Calculated properties

compound  space group  system  experiment  functional  remark  result
Tl3AgNa4  No. 115  -  -  SCAN  doubtful  DOS near EF (about ±0.2 eV) 0.377 states/eV per atom
A-type Pr2O3  P-3m1  -2% biaxial strain in the (10-10) plane  unstrained Pr2O3 (La2O3 type, P-3m1): a = 3.86, c = 6.018 Å; unstrained Pr2O3 (hexagonal, P-3m1): density 7.07 g/cm³  PBE  -  lattice parameter c 5.886 Å; calculated density 7.243 g cm⁻³; ⟨dNN⟩ 2.363 Å; smallest first-neighbour distance of praseodymium 2.308 Å; distance from praseodymium to the furthest atom in its first coordination sphere 2.770 Å; out-of-plane strain ε⊥ for the (10-10) orientation 2.981 %
BiInAu2Co  No. 156  in the CoAu2InSb lattice  -  WC  -  total magnetic moment per atom 0.33 μ_B/atom
PbPSe3  -  sheet, on the lattice of PbPTe3  -  PBEsol  -  ⟨dNN⟩ 2.396 Å; vertical distance between the top and bottom atoms 3.470 Å; Se-site bond distance averaged over the first neighbor shell 2.215 Å
GaInS2  -  atomically thin sheet, +3% in-plane uniaxial strain perpendicular to the shortest lattice vector  -  PBEsol  doubtful  E_vac − E_CBM 4.43 eV
Ti4CN3  Pm-3m  -1% uniaxial strain along [110]  -  PBEsol  -  V/N 9.4 A^3/atom
Al2GaInN4  No. 111  -  -  r2SCAN  -  calculated bandgap energy 2.58 eV
anti-Ruddlesden-Popper Ca4Sb2O  I4/mmm  -  volume 25.53 Å³/atom (diffraction)  PBEsol  -  V/N 24.9 A^3/atom
SnPbSSe  No. 187  at 1 GPa  -  HSE06  -  calculated bandgap energy 0.41 eV
Ga3AlAs3P  Pm  -  -  PBE  doubtful: it includes the strain energy of another functional's geometry  E_form -0.38 eV per atom
Co3Cu2  Immm  -0.8% uniaxial strain along [100]  -  LDA  -  distance from copper to the furthest atom in its first coordination sphere 2.469 Å; average Poisson strain 0.263 %
rutile vanadium(IV) oxide  No. 136  under biaxial strain of +2.4% in the (001) plane, other dimensions fixed  -  rev-vdW-DF2  -  total magnetic moment per atom 0.33 μ_B/atom
NbTaP2  No. 26  -  -  PBE  -  E_form -0.25 eV per atom
cubic CsO4Cl  No. 216  +3.6% (111) biaxial strain  unstrained CsO4Cl (H0_2, Pnma): density 3.327 g/cm³; unstrained CsO4Cl (cubic KClO4 type, F-43m): a = 7.97 Å (form stable above about 220 C)  PBE  -  a-axis length 8.182 Å; calculated density 2.828 g cm⁻³; ⟨dNN⟩ 1.789 Å; smallest first-neighbour distance of cesium 3.402 Å; distance from cesium to the furthest atom in its first coordination sphere 3.505 Å; out-of-plane strain ε⊥ for the (111) orientation -3.757 %
gold  No. 225  -  bulk modulus 171 GPa (isothermal)  PBE  -  bulk modulus 143 GPa
Sn2SiGeO8  No. 65  at 8 GPa  -  PBE  -  calculated minimum direct energy gap 1.892 eV
NiPt4Mo2Si5  No. 6  -  -  r2SCAN+rVV10  -  DOS near EF (about ±0.4 eV) 0.435 states/eV per atom
AlGa2N3  No. 71  -  AlGa2N3 (alloy, P63mc): band gap 4.09 eV (film, photoluminescence peak)  r2SCAN  -  calculated bandgap energy 1.93 eV
nickel disilicide  No. 225  +1.5% (001) biaxial strain  -  PBE  without LO-TO splitting  highest Γ-point phonon frequency 334 cm-1
NiAl  R-3m  -  -  LAK  -  DOS near EF (about ±0.2 eV) 0.380 states/eV per atom; average Fermi velocity 6.537 10⁵ m/s
CuPt-ordered InGaSb2  R3m  -  -  PET-OMat-S (machine-learned potential)  -  elastic modulus C44 18.36 GPa; Poisson's ratio νH in the Hill approximation 0.278; empirically estimated Vickers hardness 3.095 GPa; longitudinal sound speed in the polycrystalline material 3.537 km s⁻¹; transverse sound velocity vt of the polycrystalline aggregate 1.960 km s⁻¹; Debye temperature from elastic constants 202.0 K
Ge2BiSb3Te8  -  atomically thin sheet, isotropic in-plane strain of +0.75%  -  r2SCAN  -  strain energy 0.785 meV/atom; mean in-plane 2D stress (positive = tensile) 0.809 N/m
LiCuNiTi  No. 99  -  -  MACE-MPA-0 (machine-learned potential)  doubtful: it relaxed to a cell whose proportions differ from the given one's by over 8%  lowest Γ-point phonon frequency excluding acoustic modes (imaginary reported as negative) 105.5 cm-1
Ba2ZrTiO6  Fm-3m  at 20 GPa  -  PBE  -  a-axis length 7.984 Å; calculated density 6.652 g cm⁻³; ⟨dNN⟩ 2.126 Å; smallest first-neighbour distance of titanium 1.937 Å; distance from titanium to the furthest atom in its first coordination sphere 1.937 Å; relative volume change -9.717 %